DFT results

Calculations on CaNiO3 (Pnma) with r²SCAN yield a density of 4.43 g/cm³ and a cohesive energy of 4.97 eV/atom.
Calculations on Sr2NiNbO6 (I4/mcm) with r²SCAN yield a volume of 12.0 Å³/atom.
Calculations on cobalt(III) oxide hydroxide (Pmn21) with r2SCAN+U yield a bulk modulus of 228 GPa.
With HSE06, we obtain for LiTaOCl4 (C2/c) a calculated band gap of 4.16 eV.
With PBE, we obtain for NbPtSn (F-43m) a density of 10.76 g/cm³, an energy above competing phases of 140 meV/atom, a cohesive energy of 5.56 eV/atom and a states at Fermi level of 1.12 per eV per atom.
With PBE, we obtain for C15 TaV2 (Fd-3m) a density of 10.36 g/cm³, an energy above competing phases of 13 meV/atom, a cohesive energy of 6.41 eV/atom and a states at Fermi level of 1.80 per eV per atom.
Experiment gives Pr2MgGe2 (P4/mbm) a volume of 24.42 Å³/atom (diffraction). Calculations on Pr2MgGe2 (P4/mbm) with PBE yield a volume of 25.2 Å³/atom.
With r2SCAN+rVV10, we obtain for CsKBe2O3 (C2/m) a volume of 16.4 Å³/atom.
With r²SCAN, we obtain for FeCo3 (Pm-3m) a net moment of 2.04 μB/atom.
With r²SCAN, we obtain for RbSrCl3 (Pnma) an energy of formation of -2.61 eV/atom.
Calculations on RbBeAuS2 (Cccm) with HSEsol yield an energy of formation of -0.94 eV/atom.
Calculations on Zr5Sb3P (P63/mcm) with r²SCAN yield a volume of 21.0 Å³/atom.